compound	symmetry	case	functional	remark	result	observed
GeSi7	R3	-0.5% biaxial strain in the (0001) plane	DFT (PBE)	doubtful	near-Fermi-level density of states (DOS, window half-width ≈ 0.2 eV) 0.108 states/eV per atom	-
bct Sn	I4/mmm	-	rev-vdW-DF2	-	near-Fermi-level density of states (DOS, window half-width ≈ 0.2 eV) 0.537 states/eV per atom; mean carrier speed at the Fermi energy 14.81 10⁵ m/s	-
hexagonal MoMnP2Br2	P-6m2	in the MoReP2Br2 lattice	PBE+D3(BJ)	-	near-Fermi-level density of states (DOS, window half-width ≈ 0.2 eV) 0.871 states/eV per atom; maximum atom-resolved spin moment 0.448 Bohr magnetons	-
Sr2CuO4	I4/mmm	-3% uniaxial strain along [001]	DFT-LDA	doubtful	near-Fermi-level density of states (DOS, window half-width ≈ 0.2 eV) 0.429 states/eV per atom	-
tetragonal VAl	P4/mmm	-	r2SCAN meta-GGA	-	near-Fermi-level density of states (DOS, window half-width ≈ 0.2 eV) 0.628 states/eV per atom; mean carrier speed at the Fermi energy 3.871 10⁵ m/s	-
rhombohedral In5Sn	R32	-	DFT (PBE)	-	near-Fermi-level density of states (DOS, window half-width ≈ 0.2 eV) 0.474 states/eV per atom	-
orthorhombic Nb2WMo	Pmm2	+2% biaxial strain parallel to (001), zero out-of-plane strain	DFT (PBE)	-	near-Fermi-level density of states (DOS, window half-width ≈ 0.2 eV) 0.686 states/eV per atom; avg. in-plane stress (+ = tension) 8.972 GPa	-
orthorhombic TiTaSiGe	Pmm2	-	DFT (PBE)	-	near-Fermi-level density of states (DOS, window half-width ≈ 0.2 eV) 0.486 states/eV per atom	-
monoclinic Cr3Ru3P2	Pm	-	DFT (PBE)	-	near-Fermi-level density of states (DOS, window half-width ≈ 0.2 eV) 0.871 states/eV per atom	-
tetragonal TcO2	P4_2/mnm	-	DFT-LDA	-	near-Fermi-level density of states (DOS, window half-width ≈ 0.2 eV) 0.607 states/eV per atom	-
Sn2AsBr	Amm2	-3% uniaxial strain along [100]	rev-vdW-DF2	-	near-Fermi-level density of states (DOS, window half-width ≈ 0.2 eV) 0.218 states/eV per atom; mean carrier speed at the Fermi energy 4.632 10⁵ m/s; E_strained − E_unstrained 3.124 meV atom⁻¹; longitudinal stress in uniaxial tension (+) or compression (−) -1.057 GPa	-
PtCu5Al2	R-3m	at 4 GPa	DFT (PBE)	-	near-Fermi-level density of states (DOS, window half-width ≈ 0.2 eV) 0.264 states/eV per atom	-
C15 YAl2	-	at 0.5 GPa	r2SCAN meta-GGA	-	near-Fermi-level density of states (DOS, window half-width ≈ 0.2 eV) 0.555 states/eV per atom; melting point 1913 K	YAl2 (Fd-3m) at ambient pressure: melting point = 1758 K
Ru2PtNiAl4	P4/mmm	-	DFT (PBEsol)	-	near-Fermi-level density of states (DOS, window half-width ≈ 0.2 eV) 0.281 states/eV per atom	-
orthorhombic TaWSi4	Cmmm	-	r2SCAN meta-GGA	-	near-Fermi-level density of states (DOS, window half-width ≈ 0.2 eV) 0.221 states/eV per atom	-
monoclinic FeNi4	C2/m	+1.6% uniaxial deformation along [100]	DFT (PBE)	-	near-Fermi-level density of states (DOS, window half-width ≈ 0.2 eV) 1.272 states/eV per atom; spin polarization P close to the Fermi level -73.73 %; maximum atom-resolved spin moment 2.716 Bohr magnetons; E_strained − E_unstrained 2.370 meV atom⁻¹; longitudinal stress in uniaxial tension (+) or compression (−) 4.398 GPa	-